Simulation summary

CsCdP (P63/mmc) by r²SCAN50 → calculated band gap 3.15 eV
RuGe2 (C2/m) by DFT-HSE06 → bulk modulus 171 GPa
Zr$_{2}$Pt$_{2}$GaAl (P$\bar{6}$m2) by DFT-PBEsol → bulk modulus 162 GPa
Ruddlesden-Popper Ba2SnO4 (I4/mmm), -1% uniaxial strain along [001] by DFT-PBEsol → volume 16.3 Å³/atom; vs measured: unstrained Ba2SnO4 (I4/mmm): volume 16.17 Å³/atom (diffraction)
NaAg$_{2}$AlF$_{6}$ (R$\bar{3}$) by DFT-PBEsol → mean electron effective mass 0.50 m_e
Sc$_{2}$PdAl$_{3}$ (R$\bar{3}$m) by MS1 (remark: doubtful: it includes the strain energy of another functional's geometry) → formation energy -0.75 eV/atom
AgCuAl$_{2}$Se$_{4}$ (I$\bar{4}$2m) by BEEF-vdW → volume 24.2 Å³/atom
ordered Sc$_{0.5}$Al$_{0.5}$N (R3m) by DFT-r2SCAN → calculated band gap 3.17 eV
Ga$_{3}$AlPAs$_{3}$ (Pmm2), (001)-plane biaxial strain: +1.5%, cell clamped out of plane by r²SCAN+D4 (remark: without LO-TO splitting) → highest zone-center phonon frequency 407 cm-1
AgO$_{2}$F$_{6}$ (P$\bar{1}$), under 1 GPa pressure by r²SCAN+rVV10 → volume 12.0 Å³/atom
RbLiWO$_{4}$ (I$\bar{4}$), -3.6% strain applied along the [001] axis by DFT-PBEsol → energy relative to the unstrained cell 1.589 meV/atom, uniaxial stress, positive in tension -0.834 GPa
Mg$_{3}$Zr$_{4}$Al (P4/mmm) by DFT-PBEsol (remark: without LO-TO splitting) → highest zone-center phonon frequency 274 cm-1
Rb$_{2}$KTeH (P4/mmm), uniaxial [100] strain of +3%, laterally clamped by WC → calculated band gap 2.35 eV
ordered GaTe$_{0.5}$S$_{0.5}$ (P6$_{3}$mc), +0.8% biaxial strain parallel to (0001) by rVV10 → energy relative to the unstrained cell 0.945 meV/atom, mean in-plane stress, positive in tension 0.691 GPa
Ba$_{2}$AuO$_{2}$Cl (R$\bar{3}$m), +2% biaxial strain parallel to (11$\bar{2}$0) by DFT-HSE06 → calculated band gap 3.58 eV
Hf$_{2}$ZrSnSe$_{8}$ (C2/m) by DFT-HSE06 (remark: doubtful: it includes the strain energy of another functional's geometry) → formation energy -1.20 eV/atom
La$_{2}$InGa$_{3}$Al$_{4}$ (Amm2) by DFT-PBEsol → density 5.667 g/cm³, mean distance to the nearest neighbour 2.717 Å, lattice constant a 6.103 Å, lattice constant b 6.093 Å, lattice constant c 11.19 Å, mean distance from Ga to its 5 nearest neighbours 2.593 Å
TaNiP (P$\bar{6}$m2) by PET-OMat-S (machine-learned potential) → elastic constant C44 140.2 GPa, Poisson's ratio (Hill average) 0.292, longitudinal speed of sound in a polycrystal 5.913 km/s, transverse speed of sound in a polycrystal 3.204 km/s, elastic Debye temperature 446.9 K
ordered Ga$_{0.25}$Al$_{0.75}$N (P$\bar{4}$3m), +0.75% biaxial strain parallel to (111) by PBEsol on HSE06 bands+SOC (remark: doubtful) → hole mobility at 300 K (mean over directions) 39.42 cm²/(V s), hole mobility at 300 K (normal to the strained plane) 82.53 cm²/(V s)
TaRhRu$_{2}$ (I$\bar{4}$m2) by DFT-PBEsol → elastic Debye temperature 443.2 K
WSnS2Se2 (P-3m1) by rVV10 → density of states within about 0.2 eV of the Fermi level 0.302 states/eV per atom, shear modulus (Hill average) 23.54 GPa, Young's modulus (Hill average) 59.39 GPa, elastic constant C11 119.3 GPa, elastic constant C12 33.05 GPa, elastic constant C13 19.29 GPa
ZrNi$_{2}$Si$_{2}$ (I4/mmm), +1.5% strain applied along the [001] axis by BLYP → volume 14.5 Å³/atom; vs measured: unstrained ZrNi2Si2 (I4/mmm): volume 13.61 Å³/atom (diffraction)
Ta3C2 (P4/mbm) by r²SCAN+SOC → volume 12.0 Å³/atom
CsNa$_{2}$Sc$_{3}$Se$_{6}$ (Cm) by DFT-PBEsol → static dielectric constant 19.8
LuScIn$_{2}$ (P4/mmm) by WC (remark: doubtful: it includes the strain energy of another functional's geometry) → energy of mixing from ScIn and LuIn in the P4/mmm structure 7.021 meV/atom
InGaPBi (Cc) by DFT-PBEsol → formation energy -0.08 eV/atom
zinc-blende BeS (F-43m), -2% uniaxial strain along [001] by DFT-PBEsol (remark: without LO-TO splitting) → highest zone-center phonon frequency 585 cm-1
BaLaN (P4/nmm) by HSE12s → volume 33.1 Å³/atom
CsCaH$_{2}$F (P4/mmm) by DFT-PBEsol → volume 18.5 Å³/atom
Ti$_{3}$Al$_{5}$ (P4/mmm), at the lattice parameters of Ti$_{3}$Pd$_{5}$ by DFT (LDA) → density of states within about 0.2 eV of the Fermi level 1.340 states/eV per atom
NaTlTe$_{2}$ (P$\bar{4}$m2) by DFT-HSE06 → volume 39.7 Å³/atom
Cu2HgSnSe3Te (Cm), -1.5% biaxial strain in the (010) plane by DFT-r2SCAN → lattice constant a 8.314 Å, lattice constant b 8.544 Å, lattice constant c 7.079 Å, density 6.575 g/cm³, mean distance to the nearest neighbour 2.482 Å, shortest distance from Se to its first shell of neighbours 2.398 Å